DFT results

* TiIrGa5 in P4/mmm: DFT-PBEsol heat of formation -0.40 eV per atom
* CoPtPdSi$_{3}$ in No. 99: AM05 electronic DOS in a window of about ±0.2 eV centered on the Fermi energy 0.511 states/eV per atom
* Cs$_{3}$TeO$_{4}$F in No. 140: SevenNet-0 (machine-learned potential) lowest optical phonon frequency at Γ (imaginary shown as negative) 18.39 cm^-1
* La$_{3}$CoInS$_{7}$ in No. 173, ferromagnetically ordered: DFT-PBEsol calculated band gap 0.00 eV
* VS in No. 62, +1.6% axial strain in the [100] direction: DFT-r2SCAN electronic DOS in a window of about ±0.2 eV centered on the Fermi energy 0.893 states/eV per atom
* Mn$_{2}$GeBr$_{6}$ in No. 162, P$\bar{3}$1m-type order, 33% pairs of dissimilar atoms: MACE-MPA-0 (machine-learned potential) (remark: doubtful: it includes the strain energy of another functional's geometry) heat of formation -0.89 eV per atom
* C18H10Cl2O2S2 in P-1: HISS calculated band gap 2.27 eV; vs experiment: optical gap = 2.08 eV (295 K, optical spectroscopy)
* BaPbTi$_{2}$O$_{6}$ in No. 38: DFT-PBEsol calculated band gap 1.72 eV
* Zr$_{2}$MnPt$_{9}$ in No. 123: DFT-HSE06 net spin moment 0.48 μB per atom
* CuVO$_{3}$ in No. 204: DFT-PBEsol atomic volume 9.3 Å³ per atom
* TiTa2WS8 in P2/m: r²SCAN+D3(BJ) average distance from the W site to its 6 nearest neighbors 2.432 Å
* Pt2Ge in P63/mmc: DFT-r2SCAN atomic volume 15.7 Å³ per atom
* NaBa2Sr2B3N6 in Fmmm: HSE12 calculated band gap 3.55 eV
* FeNi$_{9}$Zn$_{2}$ in No. 123, P = 2.5 GPa: MGGAC net spin moment 0.66 μB per atom
* MgTi2B6 in P6/mmm: DFT-PBEsol heat of formation -0.75 eV per atom
* Sc$_{3}$HfZn$_{4}$ in No. 123: DFT-PBEsol lowest optical phonon frequency at Γ (imaginary shown as negative) 70.78 cm^-1